DFT results

| compound | space group | case | theory | cell volume per atom [A^3/atom] | experimental value |
|---|---|---|---|---|---|
| InN | P63/mmc, no. 194 | - | DFT-PBEsol | 12.9 | InN (P63mc): volume 15.39 Å³/atom (diffraction) |
| CuAu-ordered Ga2PAs | P-4m2 | -3% biaxial strain in the (001) plane | SevenNet-0 (machine-learned potential) | 21.5 | - |
| IrCr2B2 | Pnnm, no. 58 | - | DFT-PBE | 9.7 | - |
| MoH | P42/mmc, no. 131 | - | PET-OMAD-S (machine-learned potential) | 9.3 | - |
| Ni | I4/mmm, no. 139 | - | MACE-MPA-0 (machine-learned potential) | 10.9 | Ni (Fm-3m): volume 10.94 Å³/atom (293 K, diffraction) |
| InAs | - | -0.8% biaxial strain parallel to (001) | DFT (LDA) | 27.2 | unstrained InAs (F-43m): volume 27.79 Å³/atom (diffraction) |
| Cu5Co6Ru3 | P3m1, no. 156 | uniaxial strain ∥ [0001]: +0.5% | PET-OMat-S (machine-learned potential) | 12.0 | - |
| Al3InP4 | P-43m | -1% uniaxial strain along [001] | PBE+D3(BJ) | 21.7 | - |